Simulation summary

formula	symmetry	system	functional	remark	result	measured
BaGaGeH	P3m1	-	DFT-PBEsol	without LO-TO splitting	ω$_{max}$(Γ) 1153 1/cm	-
RuO$_{2}$	P4$_{2}$/mnm	+3% biaxial strain in the (001) plane, other dimensions held	DFT-PBEsol	-	mean nearest-neighbour distance 1.986 Å; shortest Ru nearest-neighbour distance 1.986 Å; largest Ru–ligand distance in the first coordination shell 1.999 Å	-
InAl$_{2}$NAs$_{2}$	I$\bar{4}$m2	+2% biaxial strain in the (001) plane	rSCAN	-	strain energy 6.256 meV atom⁻¹; mean biaxial stress (tension positive) 2.712 GPa	-
half-Heusler ZrCoBi	-	-	PET-OMAD-S (machine-learned potential)	without LO-TO splitting	ω$_{max}$(Γ) 220 1/cm	-
In$_{3}$BP$_{4}$	P$\bar{4}$3m	-	DFT-PBEsol	-	formation enthalpy -0.07 eV per atom	-
AgCuAl$_{3}$	P3m1	-	DFT-PBEsol	-	frequency of the lowest Γ-point optical mode (negative values denote imaginary frequencies) 94.33 1/cm; phonon-limited in-plane resistivity ρ$_{ab}$ at room temperature 11.37 μΩ cm; phonon-limited resistivity along the c axis at room temperature 13.88 μΩ cm; total EPC strength λ 0.371; average distance an electron travels between collisions at room temperature 11.95 nm	-
TaVW$_{2}$	P4/mmm	on the lattice of TaNbW2	vdW-DF-cx	-	DOS near E$_{F}$ (about ±0.2 eV) 0.851 states/eV per atom; mean magnitude of the group velocity on the Fermi surface 5.344 10⁵ m/s	-
WP	P$\bar{6}$m2	-	DFT-PBEsol	-	incompressibility 259 GPa	-
YPd$_{2}$Si$_{2}$	I4/mmm	-	DFT-PBEsol	-	ρ$_{0}$ × λ (∥ c) 7.465 10⁻¹⁶ Ω m²	-
MgGeN$_{2}$	R$\bar{3}$m	+0.8% uniaxial strain along [0001]	PET-OMAD-S (machine-learned potential)	-	atomic volume 9.5 Å³/atom	-
KBi$_{2}$	Fd$\bar{3}$m	-	PET-OMAD-S (machine-learned potential)	-	v$_{L}$ (polycrystal) 2.534 km/s; transverse elastic wave velocity in the polycrystal 1.284 km/s; Debye temperature from elastic constants 131.0 K	Debye temperature 123.4 K (single crystal, calorimetric, low-temperature specific heat)
rock-salt CaS	Fm-3m	at 2 GPa	DFT-PBEsol	-	calculated minimum vertical band gap 2.942 eV	CaS (NaCl type, Fm-3m) at ambient pressure: smallest direct gap 5.34 eV (single crystal, 2 K, direct gap at X point)